Computed values

iridium triantimonide (IrSb$_{3}$) (space group Im$\bar{3}$), ε_[111] = -1.6%, uniaxial
functional: GGA-PBEsol
calculated smallest direct gap: 0.172 eV

Ba2ZrSnO6 (space group P4/mmm), +2.4% biaxial strain in the (001) plane
functional: HSE06@PBE
calculated smallest direct gap: 3.734 eV
experiment: unstrained BaZr0.5Sn0.5O3 (alloy, Pm-3m): band gap = 4.2 eV (UV-vis diffuse reflectance at room temperature)

LiScBr$_{4}$ (space group Cmmm)
functional: PBE0
calculated smallest direct gap: 4.128 eV

barium difluoride (BaF$_{2}$) (space group Fm$\bar{3}$m), with the lattice vectors of SrF$_{2}$
functional: GGA-PBEsol
calculated smallest direct gap: 7.543 eV
experiment: unstrained BaF2 (fluorite, Fm-3m): smallest direct gap = 11.0 eV (single crystal, Γ15-Γ1 interband transition, above exciton peak, reflection spectra)